We ran r2SCAN+U on MnPtGeO6 in P-31c, trigonal and found that its rms displacement along one axis at 298 K (Mn) is 0.050 Å, its rms displacement along one axis at 298 K (Pt) is 0.044 Å, its rms displacement along one axis at 298 K (Ge) is 0.052 Å and its rms displacement along one axis at 298 K (O) is 0.064 Å.

We ran r2SCAN meta-GGA on Sr3(BO3)2 in R-3c, rhombohedral (remark: without LO-TO splitting) and found that its highest zone-center phonon is 1238 cm-1.

When CaPdPb in P-62m is calculated with PBEsol + SOC, the plasma energy is 3.1 eV, the root mean square Fermi speed is 0.46 ×10⁶ m/s, the states of both spins at Fermi level is 0.39 per eV per atom, the electron phonon coupling lambda is 0.32, the transport electron phonon coupling is 0.35 and the phonon energy below which half of the transport coupling lies is 8.4 meV.

We ran r2SCAN+rVV10 on FrBr2 in I4/mmm, tetragonal and found that its rms displacement along one axis at 298 K (Fr) is 0.199 Å and its rms displacement along one axis at 298 K (Br) is 0.202 Å.

When epsilon-FeO(OH) (temperature: 600 K) is calculated with r2SCAN+U, the median free path (heat carriers) is 12 nm, the median speed (heat carriers) is 4.0 km/s and the median lifetime (heat carriers) is 2.7 ps.

We ran r2SCAN meta-GGA on BaCuSi2O6 in I4_1/acd, tetragonal (temperature: 600 K) and found that its lattice thermal conductivity (a) is 1.8 W/(m K), its lattice thermal conductivity (b) is 1.8 W/(m K) and its lattice thermal conductivity (c) is 0.50 W/(m K).

We ran r2SCAN + SOC on holes in Zr2TiPd4As4 in Pm (remark: The undoped crystal's own electrons and holes change the coefficient by 10 μV/K or more up to 10²⁰ per cm³ at 300 K, up to 10²¹ at 600 K and up to 10²¹ at 900 K, and the second set's often at heavier doping and lower temperature too. Those values, of which some even have their sign reversed, hang on the overlap, and on giving electrons and holes the same relaxation time. r2SCAN can close a real gap. HSE06 gives these bands no gap) and found that its Seebeck coefficient at 300 K (doping 1e+18 per cm³) is -3 μV/K, its Seebeck coefficient at 300 K (doping 1e+19 per cm³) is -2 μV/K, its Seebeck coefficient at 300 K (doping 1e+20 per cm³) is 1 μV/K and its Seebeck coefficient at 300 K (doping 1e+21 per cm³) is 24 μV/K.

We ran r2SCAN+U+rVV10 on Mn5CrO12 in C2/m, monoclinic and found that its rms displacement at 298 K (Mn, a) is 0.056 Å, its rms displacement at 298 K (Mn, b) is 0.055 Å, its rms displacement at 298 K (Mn, c) is 0.087 Å, its rms displacement at 298 K (Cr, a) is 0.061 Å, its rms displacement at 298 K (Cr, b) is 0.058 Å and its rms displacement at 298 K (Cr, c) is 0.104 Å.

We ran r2SCAN meta-GGA on Al2SnO4 in Ama2, orthorhombic (temperature: 300 K) and found that its median free path (heat carriers) is 29 nm, its median speed (heat carriers) is 2.8 km/s and its median lifetime (heat carriers) is 10 ps.

When cubic CsClO4 is calculated with r2SCAN meta-GGA, the highest polar longitudinal frequency is 1152 cm-1.

When holes in BiSF in Pnma is calculated with HSE06 + SOC, the highest power factor over relaxation time (300 K) is 35 ×10¹⁰ W/(m K² s), the highest power factor over relaxation time (600 K) is 59 ×10¹⁰ W/(m K² s) and the highest power factor over relaxation time (900 K) is 70 ×10¹⁰ W/(m K² s).

We ran r2SCAN meta-GGA on YSiF7 in P21 (at 300 K) and found that its median free path (heat carriers) is 8.0 nm, its median speed (heat carriers) is 3.0 km/s and its median lifetime (heat carriers) is 2.8 ps.

We ran r2SCAN meta-GGA on NaBa3SbO6 in R-3c, rhombohedral (temperature: 600 K) and found that its median free path (heat carriers) is 19 nm, its median speed (heat carriers) is 2.5 km/s and its median lifetime (heat carriers) is 7.1 ps.

We ran r2SCAN + SOC on hole carriers in Ca5As4 in Cmce, orthorhombic (remark: The undoped crystal's own electrons and holes change the coefficient by 10 μV/K or more up to 10¹⁹ per cm³ at 600 K and up to 10²⁰ at 900 K, and the second set's often at heavier doping and lower temperature too. Those values, of which some even have their sign reversed, hang on the gap, and on giving electrons and holes the same relaxation time. r2SCAN usually makes a gap too narrow. HSE06 gives these bands a gap of 0.80 eV) and found that its Seebeck coefficient at 900 K (doping 1e+18 per cm³) is -64 μV/K, its Seebeck coefficient at 900 K (doping 1e+19 per cm³) is 20 μV/K, its Seebeck coefficient at 900 K (doping 1e+20 per cm³) is 205 μV/K and its Seebeck coefficient at 900 K (doping 1e+21 per cm³) is 81 μV/K.

When hole carriers in cubic BaBiO3 in Fm-3m, cubic is calculated with r2SCAN + SOC (remark: The undoped crystal's own electrons and holes change the coefficient by 10 μV/K or more up to 10²⁰ per cm³ at 300 K, up to 10²¹ at 600 K and up to 10²¹ at 900 K, and the second set's often at heavier doping and lower temperature too. Those values, of which some even have their sign reversed, hang on the overlap, and on giving electrons and holes the same relaxation time. r2SCAN can close a real gap. HSE06 gives these bands a gap of 0.26 eV), the Seebeck coefficient at 900 K (doping 1e+18 per cm³) is -7 μV/K, the Seebeck coefficient at 900 K (doping 1e+19 per cm³) is -4 μV/K, the Seebeck coefficient at 900 K (doping 1e+20 per cm³) is 22 μV/K and the Seebeck coefficient at 900 K (doping 1e+21 per cm³) is 96 μV/K.

We ran HSE06 + SOC on hole carriers in orthorhombic BeSiN2 in Pna2_1, orthorhombic and found that its highest power factor over relaxation time (300 K) is 17 ×10¹⁰ W/(m K² s), its highest power factor over relaxation time (600 K) is 45 ×10¹⁰ W/(m K² s) and its highest power factor over relaxation time (900 K) is 68 ×10¹⁰ W/(m K² s).

We ran r2SCAN meta-GGA on Gd3ScO6 in Cmc2_1, orthorhombic and found that its rms displacement at 298 K (Gd, a) is 0.069 Å, its rms displacement at 298 K (Gd, b) is 0.067 Å, its rms displacement at 298 K (Gd, c) is 0.066 Å, its rms displacement at 298 K (Sc, a) is 0.076 Å, its rms displacement at 298 K (Sc, b) is 0.071 Å and its rms displacement at 298 K (Sc, c) is 0.061 Å.

We ran r2SCAN+U on Ca3CoScO6 in R-3c, rhombohedral and found that its volume is 11.5 Å³/atom.

When hole carriers in Mg6HfS8 in Fm-3m, cubic is calculated with HSE06 + SOC, the highest power factor over relaxation time (300 K) is 13 ×10¹⁰ W/(m K² s), the highest power factor over relaxation time (600 K) is 37 ×10¹⁰ W/(m K² s) and the highest power factor over relaxation time (900 K) is 56 ×10¹⁰ W/(m K² s).

We ran HSE06 + SOC on hole carriers in TiSn4O10 in P-1, triclinic and found that its Seebeck coefficient at 900 K (doping 1e+18 per cm³) is 696 μV/K, its Seebeck coefficient at 900 K (doping 1e+19 per cm³) is 498 μV/K, its Seebeck coefficient at 900 K (doping 1e+20 per cm³) is 302 μV/K and its Seebeck coefficient at 900 K (doping 1e+21 per cm³) is 127 μV/K.

When electrons in SrAl2S4 in Cccm is calculated with HSE06 + SOC, the highest power factor over relaxation time (300 K) is 11 ×10¹⁰ W/(m K² s), the highest power factor over relaxation time (600 K) is 27 ×10¹⁰ W/(m K² s) and the highest power factor over relaxation time (900 K) is 39 ×10¹⁰ W/(m K² s).

In the lab, BAs (F-43m) shows a volume of 13.63 Å³/atom (diffraction). When wurtzite BAs is calculated with r2SCAN meta-GGA, the volume is 13.7 Å³/atom.

When V2O3(SeO4)2 in C2/c, monoclinic (temperature: 300 K) is calculated with r2SCAN meta-GGA, the lattice thermal conductivity within one 100 nm grain (a) is 2.5 W/(m K), the lattice thermal conductivity within one 100 nm grain (b) is 2.0 W/(m K) and the lattice thermal conductivity within one 100 nm grain (c) is 2.0 W/(m K).

We ran r2SCAN meta-GGA on BaCu in P6_3/mmc, hexagonal and found that its plasma energy is 2.7 eV, its root mean square Fermi speed is 0.48 ×10⁶ m/s, its states of both spins at Fermi level is 0.43 per eV per atom, its electron phonon coupling lambda is 0.18, its transport electron phonon coupling is 0.19 and its phonon energy below which half of the transport coupling lies is 8.7 meV.

We ran r2SCAN+U on 3R-CuCrO2 and found that its isochoric specific heat at 298 K is 0.501 J/(g K).

We ran r2SCAN+U and HSE06 on SrNi2(PO4)2 in P-1 and found that its highest polar longitudinal frequency is 1169 cm-1.

When hole carriers in TiS5 in Cmcm, orthorhombic is calculated with r2SCAN + SOC (remark: The undoped crystal's own electrons and holes change the coefficient by 10 μV/K or more up to 10¹⁹ per cm³ at 300 K, up to 10¹⁹ at 600 K and up to 10²⁰ at 900 K, and the second set's often at heavier doping and lower temperature too. Those values, of which some even have their sign reversed, hang on the gap, and on giving electrons and holes the same relaxation time. r2SCAN usually makes a gap too narrow. HSE06 gives these bands a gap of 0.06 eV), the highest power factor over relaxation time (300 K) is 8.9 ×10¹⁰ W/(m K² s), the highest power factor over relaxation time (600 K) is 12 ×10¹⁰ W/(m K² s) and the highest power factor over relaxation time (900 K) is 18 ×10¹⁰ W/(m K² s).

When Ba2Zn2Sb2O in P6_3/mmc, hexagonal (temperature: 600 K) is calculated with r2SCAN+rVV10, the frequency below which heat is carried (50%) is 50 cm-1 and the frequency below which heat is carried (90%) is 109 cm-1.

When SrSO3 in P2_1/m, monoclinic is calculated with r2SCAN meta-GGA, the highest polar longitudinal frequency is 1028 cm-1.

When CaMnGeO4 in Pnma, orthorhombic is calculated with r2SCAN+U, the rms displacement at 298 K (Ge, a) is 0.078 Å, the rms displacement at 298 K (Ge, b) is 0.074 Å, the rms displacement at 298 K (Ge, c) is 0.062 Å, the rms displacement at 298 K (O, a) is 0.092 Å, the rms displacement at 298 K (O, b) is 0.088 Å and the rms displacement at 298 K (O, c) is 0.081 Å.

When wurtzite-stannite Cu2CdGeS4 in Pmn2_1, orthorhombic is calculated with r2SCAN meta-GGA (remark: signs depend on the cell's orientation), the second-harmonic coefficient (d33) is 33.7 pm/V, the second-harmonic coefficient (d32) is -16.3 pm/V and the second-harmonic coefficient (d31) is -4.35 pm/V.

When HoHO in F-43m, cubic is calculated with r2SCAN meta-GGA, the electronic permittivity is 4.43, the ionic permittivity is 10.2, the refractive index is 2.10, the birefringence is 0.000, the reflectance below the gap is 0.126 and the electronic polarisability is 4.56 Å³ per formula unit.